Computed values

We ran AM05 on a (001)-oriented alpha-lead difluoride surface (11.7 Å thick film) and found that its calculated band gap E_g is 4.35 eV. Measurements on bulk PbF2 (Fm-3m) find a band gap of 5.84 eV (298 K, reflectance).

We ran PBEsol+D3(BJ) on BaAl4 in I4/mmm and found that its calculated band gap E_g is 0.00 eV.

When the (001) surface of scheelite-type YAsO4 in I41/a (11.1 Å film) is calculated with DFT-r2SCAN, the calculated band gap E_g is 4.54 eV.

We ran PBE+D3 on monoclinic Ge6SnC in Cm and found that its calculated band gap E_g is 0.00 eV.

When the (11-20) surface of InBNP in P3m1 (10.1 Å film) is calculated with DFT-r2SCAN, the calculated band gap E_g is 0.57 eV.

When the (001) facet of monoclinic ZnSnO3 (zinc tin trioxide) in C2/m (11.8 Å thick film) is calculated with HSE06@PBE, the calculated band gap E_g is 3.24 eV. In the lab, ZnSnO3 (phase not stated) shows a band gap of 3.5 eV (1e+20 carriers per cm³).

When the (110) facet of cubic Li2PtSb (lithium platinum antimonide) in F-43m (6.7 Å thick film) is calculated with DFT-PBE, the calculated band gap E_g is 0.00 eV.

When the (010) facet of orthorhombic CoNiSi2 (cobalt nickel silicide) in Pmc21 (17.5 Å thick film) is calculated with DFT (LDA), the calculated band gap E_g is 0.00 eV.

We ran DFT-PBEsol on the (110) surface of half-Heusler HfPtGe in F-43m (10.8 Å film) (remark: doubtful: the gap is so narrow that the bands may be crossed or inverted) and found that its calculated band gap E_g is 0.04 eV.

When a (110)-oriented cubic aluminium phosphide surface (5.8 Å thick film) is calculated with DFT-HSE06, the calculated band gap E_g is 1.09 eV. Measurements on bulk AlP (F-43m) find a band gap of 2.45 eV (300 K).

We ran vdW-DF-cx on a (0001)-oriented beta-trisilicon tetranitride surface (4.4 Å thick film) and found that its calculated band gap E_g is 1.21 eV. Experimentally, bulk Si3N4 (amorphous) has a band gap of 4.8 eV (photoelectron spectroscopy).

We ran DFT-r2SCAN on the (10-10) facet of hexagonal GeTe (germanium monotelluride) in P63/mmc (18.4 Å thick film) and found that its calculated band gap E_g is 0.00 eV. Measurements on bulk GeTe (distorted rock salt, R3m) find a band gap of 0.6 eV.